Crystal & Symmetry & System & lab value & Functional & Remark & Result \\
\hline
As$_{2}$SeTe$_{2}$ & - & isolated sheet & - & r2SCAN+D3(BJ) & - & ionization energy 5.05 eV \\
BiSb$_{2}$Te$_{3}$ & P-3m1 & N incorporated on the Te sublattice (next to 3 Sb), 1 of 18 replaced & - & HSE06+D3(BJ) & doubtful: it includes the strain energy of another functional's geometry & substitution energy 2.46 eV \\
Mg$_{3}$Pd$_{2}$RhY$_{3}$ & P-62m & (10-10) surface, 12.6-Å-thick slab & - & GGA-PBEsol & - & work function 3.12 eV \\
K$_{2}$SeSnTe & P2$_{1}$/m & Bi incorporated on the Te sublattice, Bi doping level: 25% & - & PBEsol+D3 & doubtful: the moment doesn't fit the electron count, so bands are partly filled on this k-mesh & net spin moment of the cell 0.512 μB; largest spin moment on one atom 0.115 μB \\
Zr5Pb3Se & P63/mcm & neutral Pb interstitial, 36-atom cell & - & SOGGA & - & density of states within about 0.4 eV of the Fermi level 0.525 states/eV per atom \\
F$_{2}$O$_{9}$Pb$_{2}$Ti$_{4}$ & C2/m & neutral O monovacancy (site 4 of 5), 34-site supercell & undoped F2O9Pb2Ti4 (C2/m): band gap 3.0 eV (powder, UV-visible diffuse reflectance) & DD-r2SCANH & - & computed widest gap near the Fermi level 2.417 eV; computed gap between filled and empty levels 1.486 eV \\
AsC$_{2}$SbTa$_{4}$ & P-6m2 & Ge incorporated on the As sublattice, 1 of 4 replaced & - & PET-OMAD-S (machine-learned potential) & - & substitution energy 0.44 eV \\
AgCu3 & P4/mmm & (110) surface, 7.6 Å film & - & GGA-PBEsol & - & computed band gap 0.00 eV \\
2H-WSe2 & P63/mmc & - & a = 3.286 Å (2H) & r2SCAN+D3(BJ) & - & lattice constant a 3.297 Å; lattice constant c 13.08 Å \\
CNTa$_{2}$ & P-6m2 & - & - & optB88-vdW & - & density of states within about 0.2 eV of the Fermi level 0.517 states/eV per atom \\
OS$_{2}$W & P4/mmm & - & - & r²SCAN & - & density 5.267 g/cm³; mean distance to the nearest neighbour 2.118 Å; mean distance from O to its 2 nearest neighbours 1.892 Å; mean distance from S to its 2 nearest neighbours 2.345 Å \\
OSc$_{2}$ & I4$_{1}$/amd & (100) surface, 10.9-Å-thick slab & - & GGA-PBEsol & - & surface energy 1.27 J/m2 \\
Ru$_{12}$Si$_{7}$Zr$_{2}$ & P-6 & - & - & HSE & - & density of states within about 0.4 eV of the Fermi level 0.544 states/eV per atom \\
ZrCl2I2 & P2/c & neutral I vacancy, 30-atom cell & - & DFT-LDA & - & net spin moment of the cell 1 μB; largest spin moment on one atom 0.414 μB \\
AsLa$_{2}$Ni$_{2}$P & P-6m2 & (11-20) surface, 8.1-Å-thick slab & - & GAM & doubtful: it includes the strain energy of another functional's geometry & surface energy 0.93 J/m2 \\
AlAs$_{2}$Ga$_{3}$P$_{2}$ & Pm & neutral Ga monovacancy (site 1 of 3), 32-site supercell & - & GGA-PBEsol & doubtful: the moment doesn't fit the electron count, so bands are partly filled on this k-mesh & net spin moment of the cell 1.856 μB; largest spin moment on one atom 0.211 μB \\
CHf$_{2}$N & R3m & neutral interstitial C, 28-site supercell & - & optB88-vdW & - & density of states within about 0.4 eV of the Fermi level 0.300 states/eV per atom \\
Ru$_{3}$Ta & P6$_{3}$/mmc & neutral antisite Ta on the Ru sublattice, 24-atom cell, Ru-rich growth conditions & - & HSE & doubtful: it includes the strain energy of another functional's geometry & defect formation energy 0.29 eV \\
TaNb6 & I4/mmm & (100) surface, 8.2 Å film & - & GGA-PBEsol & - & surface energy 2.62 J/m2 \\
Al$_{2}$PZr$_{6}$ & P-62m & neutral interstitial Zr, 27-atom simulation cell, with respect to the elemental phases & - & TM & doubtful: it includes the strain energy of another functional's geometry & defect formation energy 2.28 eV \\
Pb2CdS3 & Immm & (001) surface, 6.1 Å film & - & HSE & - & computed band gap 0.48 eV \\
AgAlCuTi & P4mm & - & - & r²SCAN & - & lattice constant a 2.852 Å; lattice constant c 7.399 Å \\
S$_{2}$SeSiY$_{4}$ & P2/m & neutral Se monovacancy, 32-site supercell & - & optB88-vdW & - & density of states within about 0.4 eV of the Fermi level 0.364 states/eV per atom \\
Mg2LaSi2 & P4/mmm & neutral Si vacancy, 40-atom cell & - & r²SCAN & - & mean outward shift of the defect site's first shell of neighbours -0.259 Å; largest shift of a host atom 0.259 Å \\
GeSiSn$_{2}$ & P6$_{3}$mc & neutral antisite Ge on the Si sublattice, 32-atom simulation cell, with respect to the elemental phases & - & PET-MAD-S 1.6 (machine-learned potential) & - & defect formation energy -0.28 eV \\
Al$_{3}$Co$_{2}$Ti$_{3}$ & P-62m & neutral antisite Ti on the Al sublattice, 24-atom simulation cell, with respect to the elemental phases & - & vdW-DF2 & doubtful: it includes the strain energy of another functional's geometry & defect formation energy 1.48 eV \\
MgPtSi & Pnma & Al incorporated on the Si sublattice, 1 of 16 replaced & - & GGA-PBEsol & - & substitution energy -0.20 eV \\
CuNiRuW & Pmmm & - & - & HSE & - & density of states within about 0.4 eV of the Fermi level 0.505 states/eV per atom; shear modulus (Hill average) 89.64 GPa; Young's modulus (Hill average) 241.4 GPa; energy of mixing from WRuNi2 and WRuCu2 in the P4/mmm structure 2.864 meV/atom; Poisson's ratio (Hill average) 0.347; longitudinal speed of sound in a polycrystal 5.369 km/s \\
CoPd2 & C2/m & - & - & GGA-PBEsol & - & volume 13.4 Å³/atom \\
HfZr3Pt4Ga2Bi2 & C2 & - & - & PET-OMAD-S (machine-learned potential) & - & energy of formation -0.86 eV/atom \\
Ga$_{2}$LaPdPt & P4/nmm & (100) surface, 8.6-Å-thick slab & - & BLYP & doubtful: it includes the strain energy of another functional's geometry & surface energy 0.68 J/m2 \\
GePdZr & P2$_{1}$/m & (010) surface, 5.9-Å-thick slab & - & r2SCAN+SOC & - & density of states within about 0.2 eV of the Fermi level 0.574 states/eV per atom \\